First-principles data

ZnTeO4 in P2/c, no. 13, +1.2% isotropic strain within the (010) plane / HSE06 / lowest zone-centre optic mode frequency (negative when imaginary) 102.9 cm⁻¹
HfTi3C2N2 in P4/mmm, no. 123 / GFN1-xTB (tight binding) / lowest zone-centre optic mode frequency (negative when imaginary) 153.5 cm⁻¹
RbTlCuAuI4 in C2, no. 5, +0.5% uniaxial deformation along [100] / PET-OMat-S (machine-learned potential) / lowest zone-centre optic mode frequency (negative when imaginary) 16.87 cm⁻¹
Cu2GaAlS3Se in P1, no. 1 / r2SCAN / lowest zone-centre optic mode frequency (negative when imaginary) 75.35 cm⁻¹
NiCuGa2 in I-4m2, no. 119 / r2SCAN / lowest zone-centre optic mode frequency (negative when imaginary) 132.4 cm⁻¹
Co2PtPdSi2 in P4mm, no. 99 / r2SCAN / lowest zone-centre optic mode frequency (negative when imaginary) 100.5 cm⁻¹
TaPSe in Immm, no. 71 / PBEsol / lowest zone-centre optic mode frequency (negative when imaginary) 101.1 cm⁻¹
alpha-quartz GeO2 in P3121, -3% biaxial strain in the (0001) plane / PBEsol / lowest zone-centre optic mode frequency (negative when imaginary) 126.5 cm⁻¹ / average high-frequency dielectric constant 3.307 / static refractive index n(0) averaged over directions 1.819 / extraordinary minus ordinary refractive index 0.051 [lab value: unstrained GeO2 (P42/mnm): electronic permittivity = 4.1 (in the basal plane); unstrained GeO2 (hexagonal, P3121): size of the birefringence = 0.04; unstrained GeO2 (quartz, P3121): refractive index = 1.735]
CoMoF6 in R-3, no. 148 / HSE06 (remark: not the ground state) / lowest zone-centre optic mode frequency (negative when imaginary) 59.56 cm⁻¹
Rb5HBr3F in Cm, on the lattice of Cs5HBr3F / r2SCAN / lowest zone-centre optic mode frequency (negative when imaginary) -60.50 cm⁻¹ / average high-frequency dielectric constant 2.239 / static refractive index n(0) averaged over directions 1.496
La3Sb2S in P-3m1 / PBEsol / lowest zone-centre optic mode frequency (negative when imaginary) 74.65 cm⁻¹ / ab-plane electron-phonon resistivity at 300 K 39.43 uOhm cm / phonon-limited electrical resistivity ρ_c at 300 K 58.79 uOhm cm / electron-phonon coupling strength λ 0.278 / conduction-electron mean free path at 300 K 7.247 nm
Li2TaNb5O16 in P1, no. 1 / r2SCAN / lowest zone-centre optic mode frequency (negative when imaginary) 67.21 cm⁻¹ / average high-frequency dielectric constant 5.133 / static refractive index n(0) averaged over directions 2.266
SrBaBr2 in R-3m, no. 166, in the SrCaBr2 lattice / r2SCAN / lowest zone-centre optic mode frequency (negative when imaginary) 15.57 cm⁻¹
Ti2Co in I4/mmm, at 2 GPa / HSE06 / lowest zone-centre optic mode frequency (negative when imaginary) 233.2 cm⁻¹
CsNaHgS2 in I-4m2, no. 119 / WC / lowest zone-centre optic mode frequency (negative when imaginary) 40.31 cm⁻¹
rock-salt TaC, -1.5% equibiaxial strain in (110), other strain components zero / PBEsol / lowest zone-centre optic mode frequency (negative when imaginary) 584.8 cm⁻¹